According to DFT-PBEsol, ordered NbAs0.25P0.75 (C2) ((010) plane strained biaxially by +2.25%) has an energy difference ΔE with respect to the unstrained lattice of 18.10 meV per atom and a ⟨σ_∥⟩ (tension positive) of 8.127 GPa.

According to PET-OMat-S (machine-learned potential), BaPbZr2O6 (P4/mmm) (uniaxial strain ∥ [110]: -3%) has an energy difference ΔE with respect to the unstrained lattice of 8.932 meV per atom and a σ (uniaxial, tension positive) of -6.384 GPa.

According to DFT-PBEsol, Mo6TiPt (Pm-3) has a formation energy from the elements of -0.1 eV atom⁻¹.

According to DFT-PBEsol, ordered Sn0.2Si0.3Ge0.5 (I-4m2) ((001) plane strained biaxially by +1.2%) has a ⟨σ_∥⟩ (tension positive) of 1.362 GPa.

According to DFT-PBE, ordered InP0.25As0.75 (Cmm2) (remark: doubtful) has a Debye temperature from elastic constants of 217.7 K.

At the SevenNet-0 (machine-learned potential) level, Mo4GaCP2 (P-3m1) shows a second-order elastic constant C44 of 61.73 GPa, a ν (Hill average) of 0.399, a longitudinal sound speed in the polycrystalline material of 6.316 km/s, a transverse elastic wave velocity in the polycrystal of 2.590 km/s and a Debye temperature from elastic constants of 360.5 K.

According to DFT-PBEsol, ordered Sn0.4375Si0.5625 (R3m) ((0001) biaxial strain, ε_∥ = -4.5%, ε_⊥ = 0) has an energy difference ΔE with respect to the unstrained lattice of 51.83 meV per atom and a ⟨σ_∥⟩ (tension positive) of -7.761 GPa.

At the GFN1-xTB (tight binding) level, ordered Si0.5Ge0.125Sn0.375 (Cm) ((001) plane strained biaxially by -1.5%) shows an energy difference ΔE with respect to the unstrained lattice of 3.280 meV per atom and a ⟨σ_∥⟩ (tension positive) of -1.063 GPa.

In the lab, GeO2 (rutile, P42/mnm) shows a band gap of 4.6 eV (single crystal, spectroscopic ellipsometry). According to HSE06@PBE, germanium(IV) oxide (GeO2) (I4/m) has a theoretical energy gap of 4.4 eV.

According to PET-OMAD-S (machine-learned potential), Li3Ag3PAs (P3m1) has a cell volume per atom of 16 Å³/atom.

As measured, ZrO2 (P42/nmc) has a band gap of 5.8 eV (tetragonal). At the PBEsol+U level, t-zirconium(IV) oxide shows a theoretical energy gap of 4.0 eV.

At the DFT-PBE level, Ta2V3CN4 (P3m1) shows a N(E) within ~0.2 eV of E_F of 0.376 states/eV per atom.

At the DFT-PBE level, In3AlN3Sb (Pmm2) shows a theoretical energy gap of 0.0 eV.

At the AM05 level, Ag2CuIn (P4/mmm) (at a pressure of 16 GPa) shows a N(E) within ~0.2 eV of E_F of 0.263 states/eV per atom.

At the DFT-PBE level, CsGeBrCl2 (P4/mmm) shows an average electron effective mass of 0.14 m_e.

In the lab, Ta2O5 (Amm2) shows a band gap of 4.0 eV (powder, diffuse reflectance). According to PBE0@PBE, Ta2O5 (Pmmn) has a theoretical energy gap of 4.7 eV.

According to PET-OMat-S (machine-learned potential), IrCu (R-3m) has a formation energy from the elements of 0.1 eV atom⁻¹.

At the DFT-PBE level, a sheet of BiSbTe3 shows an average electron effective mass of 0.09 m_e.

According to DFT-PBE, beta-tungsten diphosphide ((001) plane strained biaxially by +2.4%) has a N(E) within ~0.2 eV of E_F of 0.218 states/eV per atom, an energy difference ΔE with respect to the unstrained lattice of 20.08 meV per atom and a ⟨σ_∥⟩ (tension positive) of 8.698 GPa.

At the DFT-PBE level, a sheet of As4P3Br3 shows a unit cell dimension a of 3.650 Å, a lattice parameter b of 24.69 Å, an average nearest-neighbor distance of 2.506 Å, a height difference Δz between the highest and lowest atoms of 4.263 Å, a shortest center-to-vertex distance in the Br coordination polyhedron of 2.662 Å and a d_max from Br to its first coordination shell of 2.825 Å.

According to LAK, TaMoCN (R3m) has a cell volume per atom of 11 Å³/atom.

According to PET-MAD-S 1.6 (machine-learned potential), ordered Si0.5Ge0.5 (P3m1) has a bulk modulus B_0 of 79 GPa.

According to DFT-PBEsol, Mn2FePtNi12 (Pmmm) ((010) plane strained biaxially by -1%) has a unit cell dimension a of 3.481 Å, a lattice parameter b of 7.148 Å, a c-axis lattice parameter of 7.012 Å, a calculated density of 10.14 g/cc, an average nearest-neighbor distance of 2.459 Å and a shortest center-to-vertex distance in the Fe coordination polyhedron of 2.451 Å.

According to DFT-PBEsol, AgIn (Pm) (-0.8% biaxial strain in the (001) plane) (remark: doubtful: the cells may differ in a second way, such as a distortion that only some of them made, so their differences needn't come from the stated change) has a N(E) within ~0.2 eV of E_F of 0.296 states/eV per atom, an energy difference ΔE with respect to the unstrained lattice of 0.037 meV per atom and a ⟨σ_∥⟩ (tension positive) of 0.422 GPa.

According to DFT-PBEsol, TaO2F (P4/mmm) (-1.5% uniaxial strain along [110]) has a unit cell dimension a of 3.854 Å, a c-axis lattice parameter of 4.064 Å, a calculated density of 6.384 g/cc, an average nearest-neighbor distance of 1.953 Å, a shortest center-to-vertex distance in the O coordination polyhedron of 1.927 Å and a d_max from O to its first coordination shell of 1.927 Å.

In experiments on Li3FeN2 (Ibam), a = 4.872, b = 9.677, c = 4.792 Å (powder, X-ray diffraction, on the paper's own axes). According to DFT-PBEsol, lithium nitridoferrate(III) (Li3FeN2) (Ibam) (at a pressure of 12 GPa) has a unit cell dimension a of 4.598 Å, a lattice parameter b of 9.086 Å, a c-axis lattice parameter of 4.511 Å, a calculated density of 3.689 g/cc, an average nearest-neighbor distance of 1.932 Å and a shortest center-to-vertex distance in the N coordination polyhedron of 1.860 Å.

According to MACE-MPA-0 (machine-learned potential), Cd4Sn2SiGeO12 (R-3) has a min. optical phonon freq. at Γ (imag. as negative) of 27.47 cm-1.

At the DFT-PBEsol level, Ca2MgH4Sb2O10 (P-1) shows a calculated density of 3.909 g/cc, an average nearest-neighbor distance of 1.635 Å, a unit cell dimension a of 5.794 Å, a lattice parameter b of 6.132 Å, a c-axis lattice parameter of 7.452 Å and an average distance from the Sb site to its 4 nearest neighbors of 1.916 Å.

According to PW91, zinc-blende Sn0.5Ge0.5 has a N(E) within ~0.2 eV of E_F of 0.062 states/eV per atom.

At the BLYP level, La2AuZn (P4/mmm) shows a formation energy from the elements of -0.6 eV atom⁻¹.

At the PET-OMat-S (machine-learned potential) level, PtNiSi2 (Pmn21) (uniaxial strain ∥ [100]: -1.2%) shows a cell volume per atom of 14 Å³/atom.

At the DFT-PBEsol level, cubic perovskite rubidium magnesium trifluoride (Pm-3m) shows a min. optical phonon freq. at Γ (imag. as negative) of 143.4 cm-1, an average high-frequency dielectric constant of 2.247, a polarization-averaged long-wavelength refractive index of 1.499 and a signed birefringence (n_ε − n_ω) of 0.000.